r2SCAN+D3(BJ)-ATM predicts that chlorine incorporated on the sulfur sublattice (Cl_S) (site 2 of 3) in La₃CuGeS₇ (P6₃) (sublattice concentration 1/14) has a substitution energy of 0.79 eV.
DFT-PBEsol gives the (110) face of TiTaMoRh (F4̄3m) (film thickness 4.4 Å) a work function of 4.44 eV.
DFT-r2SCAN gives arsenic incorporated on the beryllium sublattice (As_Be) in BeTe (F4̄3m) (sublattice concentration 1/27) (remark: doubtful) a net spin moment of the cell of 0.500 μB and a largest spin moment on one atom of 0.160 μB.
DFT (LDA) gives the (110) face of La₆CN₂ (P1̄) (film thickness 12.4 Å) (remark: doubtful: the cells may differ in a second way, such as a distortion that only some of them made, so their differences needn't come from the stated change) a density of states within about 0.2 eV of the Fermi level of 1.048 states/eV per atom.
DFT-r2SCAN gives the (110) face of BaCuBi (I4₁md) (film thickness 10.0 Å) an electron affinity of 3.01 eV.
SOGGA gives a neutral vacancy on the molybdenum sublattice (v_Mo) in VWMoMn (F4̄3m) (32-atom cell, chemical potentials of the pure elements) (remark: doubtful: the cells may be in different spin or electronic states, so their differences needn't come from the stated change) a formation energy of 2.32 eV.
HSEsol gives the (010) face of Ca₄AuSnN₂ (Amm2) (film thickness 8.7 Å) a theoretical band gap of 0.00 eV.
WC gives B₆Sb (R3̄m) a mean electron effective mass of 0.22 electron masses.
DFT-HSE06 predicts that a neutral Mg vacancy (site 2 of 2) in SrMg6In6 (C2/m) (26-atom cell, from the pure elements) (remark: doubtful: it includes the strain energy of another functional's geometry) has a formation energy of 0.68 eV.
DFT-PBEsol gives Mn₆WCr (Amm2) a lattice constant a of 4.001 Å, a lattice constant b of 5.681 Å, a lattice constant c of 8.032 Å, a density of 10.29 g/cm³, a mean distance to the nearest neighbour of 2.409 Å and a mean distance from Cr to its 14 nearest neighbours of 2.623 Å.
r2SCAN-L predicts that a neutral vacancy on the strontium sublattice (V_Sr) (next to 3 Ca and 9 Sr) in Sr₃Ca₅ (R3̄m) (Ca-rich limit, 32-atom supercell) (remark: doubtful: it includes the strain energy of another functional's geometry) has a formation energy of 1.14 eV.
DFT-HSE06 predicts that lead incorporated on the manganese sublattice (Pb_Mn) in AgCu₂MnSe₄ (I4̄2m) (sublattice concentration 1/4) has a net spin moment of the cell of 5.071 μB and a largest spin moment on one atom of 4.178 μB.
v2-sregTM gives As substituting for C (next to 6 Sc) in YScCSe (P-3m1) (1 in 8) a density of states within about 0.4 eV of the Fermi level of 0.170 states/eV per atom.
MS1 gives neutral antisite indium on the tellurium sublattice (In_Te) (site 1 of 3) in In₈Te₃Se₂S₃ (Cm) (48-atom cell, chemical potentials of the pure elements) (remark: doubtful: it includes the strain energy of another functional's geometry) a formation energy of 0.41 eV.
DFT-r2SCAN gives a neutral Cu-on-Ni antisite in NiCu (P63/mmc) (36-atom cell) (remark: doubtful) a density of states within about 0.4 eV of the Fermi level of 0.934 states/eV per atom and a net spin moment of the cell of 4.943 μB.
vdW-DF-cx predicts that a neutral vacancy on the silicon sublattice (V_Si) (next to 1 Ni, 3 Si and 3 Ti) in TiNi₂Si₆ (P3̄m1) (36-atom cell, chemical potentials of the pure elements) (remark: doubtful: it includes the strain energy of another functional's geometry) has a formation energy of 1.29 eV.
MEAM (force field) gives B19 VPt (Pmma) a volume of 14.0 Å³ per atom. Experimentally, VPt (P4/mmm) has a volume of 14.08 Å³/atom (diffraction).
DFT (LDA) gives the (101) face of Mg₃Zr₄ (I4/mmm) (film thickness 9.1 Å) (remark: doubtful: it includes the strain energy of another functional's geometry) a surface energy of 1.57 J/m².
rVV10 gives iron incorporated on the sulfur sublattice (Fe_S) in SO₃ (P2₁/c) (sublattice concentration 1/8) a net spin moment of the cell of 2 μB and a largest spin moment on one atom of 1.104 μB.
DFT-PBEsol predicts that the (100) face of LaPtInGa₂ (P4/nmm) (film thickness 4.4 Å) (remark: doubtful) has a work function of 3.73 eV.
DFT-r2SCAN predicts that the (112̄0) face of Pt₂CuIn₄ (R3̄m) (film thickness 10.7 Å) has a surface energy of 0.94 J/m².
r2SCAN+SOC gives neutral antisite vanadium on the molybdenum sublattice (site 2 of 3) in VMo₇ (R3̄m) (calculated in a cell of 32 atoms) a density of states within about 0.4 eV of the Fermi level of 0.515 states/eV per atom.
HSE06@PBE predicts that an ultrathin sheet of As₄S₃Te₃ (Cm) (2-layer) has a theoretical smallest direct gap of 0.655 eV.
EAM (force field) gives Fe₁₂CoNi₃ (Pm3̄m) a volume of 11.6 Å³ per atom.
DFT-PBEsol predicts that a (001) film of MgZr (about 10 Å thick ({100} on the underlying cubic axes)) has a work function of 3.66 eV.
DFT-r2SCAN predicts that cadmium incorporated on the iridium sublattice (Cd_Ir) in Sr₄IrO₆ (R3̄c) (sublattice concentration 1/4) has a substitution energy of 0.19 eV.
DD-PBE0 predicts that RbGaH₂ (Pnma) has a theoretical widest gap near the Fermi level of 2.565 eV and a theoretical gap between filled and empty levels of 2.565 eV.
r2SCAN+rVV10 predicts that the (010) face of IrSbS (Pca2₁) (film thickness 18.1 Å) has a surface energy of 1.88 J/m².
DFT-r2SCAN gives a neutral vacancy on the platinum sublattice (V_Pt) (4-fold site) in MgLa₂Pt₃Sn₄ (P4̄m2) (calculated in a cell of 30 atoms) a density of states within about 0.4 eV of the Fermi level of 0.381 states/eV per atom.
DFT-r2SCAN gives V₆Pd₃Ni₂Ag (C2/m) a density of states within about 0.4 eV of the Fermi level of 0.939 states/eV per atom, a shear modulus (Hill average) of 85.09 GPa, a Young's modulus (Hill average) of 224.4 GPa, an energy of mixing from V2PdAg and V2PdNi in the P4/mmm structure of 15.09 meV/atom, a Poisson's ratio (Hill average) of 0.319 and a longitudinal speed of sound in a polycrystal of 6.014 km/s.
PET-OMat-S (machine-learned potential) predicts that germanium incorporated on the phosphorus sublattice (Ge_P) (site 2 of 2) in Ga₃Al₂P₃Sb₂ (Cm) (sublattice concentration 1/9) has a substitution energy of 1.20 eV.
DFT-HSE06 predicts that the (001) face of Cu₂HfS₂Se (C2/m) (film thickness 13.3 Å) has a mean distance to the nearest neighbour of 2.349 Å, a distance between the film's outermost nuclei of 12.25 Å and a shortest distance between two atoms of 2.281 Å.